Simulation summary

Q: What does MACE-MPA-0 (machine-learned potential) give for orthorhombic SrEuMg$_2$Bi$_4$ (space group Cmcm)?
A: The cell volume per atom is 31.9 Å^3/atom.

Q: What does AM05 give for monoclinic LaCN$_2$Cl (space group P2$_1$/m)?
A: The cell volume per atom is 15.8 Å^3/atom.
In experiments on LaCN2Cl (P21/m), the volume is 15.92 Å³/atom (diffraction).